## In(OH)3 in R-3
DD-r²SCANH with spin-orbit coupling results
theoretical band gap: 6.48 eV
measured: In(OH)3 (Im-3): band gap 5.15 eV

## CaNi2Si2 in I4/mmm
r2SCAN meta-GGA results
theoretical band gap: 0.00 eV

## SrSm2S2F4 in I4/mmm
r2SCAN meta-GGA results
remark: 4f levels left out
theoretical band gap: 2.11 eV

## CaNH in P4/nmm
r2SCAN meta-GGA results
theoretical band gap: 2.43 eV

## BaOs2Si2 in I4/mmm
DFT (PBE) results
theoretical band gap: 0.00 eV

## CdCrO4 in Cmcm
r²SCAN+rVV10 results
theoretical band gap: 2.41 eV

## TbRhSn in P-62m
r2SCAN meta-GGA results
remark: 4f levels left out
theoretical band gap: 0.00 eV

## Li3MgTaO5 in P-1
r2SCAN meta-GGA results
theoretical band gap: 4.73 eV

## Nb6Mo3O18(SeO3)4(SeO4)2 in C2
HSE06+D3 results
theoretical band gap: 4.09 eV

## BaSn(BO3)2 in R-3
DD-r²SCANH with spin-orbit coupling results
theoretical band gap: 7.65 eV

## 1T'''-MoS2 in P31m
HSE06 hybrid DFT results
theoretical band gap: 0.98 eV

## LiPr2Ni2 in P4/mbm
r2SCAN meta-GGA results
remark: 4f levels left out
theoretical band gap: 0.00 eV

## Y3BPI in P3m1
r2SCAN meta-GGA results
theoretical band gap: 0.00 eV

## NdMg2Rh in Cmcm
r2SCAN meta-GGA results
remark: 4f levels left out
theoretical band gap: 0.00 eV

## PbHfO3 in R3c
DD-r²SCANH with spin-orbit coupling results
theoretical band gap: 4.34 eV
measured: PbHfO3 (perovskite, Pbam): band gap 3.4 eV (optical measurement)

## Ba2Sb in P63/mmc
r²SCAN+rVV10 results
theoretical band gap: 0.00 eV

## VO(PO4) in P4/n
HSE06 hybrid DFT results
theoretical band gap: 3.10 eV

## gamma-AlO(OH) in Cmc21
HSE06 hybrid DFT results
theoretical band gap: 7.24 eV

## Y3InN in Pm-3m
DFT (PBE) results
theoretical band gap: 0.00 eV

## NaLaS2 in P2/m
an optimally tuned hybrid with spin-orbit coupling results
theoretical band gap: 3.51 eV

## 1T-Nb2CS2 in P-3m1
r²SCAN+D4 results
theoretical band gap: 0.00 eV
measured: Nb2CS2 (MXene): band gap 0 eV (a metal, no gap)

## Ca2P2Se6 in P21/c
r²SCAN+rVV10 results
theoretical band gap: 2.56 eV

## Li3TaO4 in P2/c
HSE06 hybrid DFT results
theoretical band gap: 6.11 eV
measured: Li3TaO4 (alloy, Fm-3m): band gap 4.65 eV

## Pb6BeI14 in R3, no spin
rev-vdW-DF2 results
theoretical band gap: 2.17 eV

## rocksaline MgMoN2
HSE06 hybrid DFT results
theoretical band gap: 1.24 eV

## Zn2HfTiN4 in Pmn21
HSE06+D3 results
theoretical band gap: 2.47 eV

## Zn3(BO3)(PO4) in Cm
HSE06 hybrid DFT results
theoretical band gap: 5.30 eV

## Nb3SCl7 in P3m1
HSE06 hybrid DFT results
theoretical band gap: 1.73 eV

## TlF in Pbcm
DD-r²SCANH with spin-orbit coupling results
theoretical band gap: 4.26 eV

## sudovikovite (PtSe2)
HSE06 hybrid DFT results
theoretical band gap: 0.17 eV
measured: PtSe2 (1T, P-3m1): band gap 0.62 eV (film, bilayer, scanning tunneling spectroscopy)

## CsRbPb2F6 in Pmc21
r2SCAN meta-GGA results
theoretical band gap: 4.18 eV

## AsI3 in R-3
HSE06+D3 results
theoretical band gap: 2.77 eV
measured: band gap 2.54 eV (single crystal, linear extrapolation to 0 K)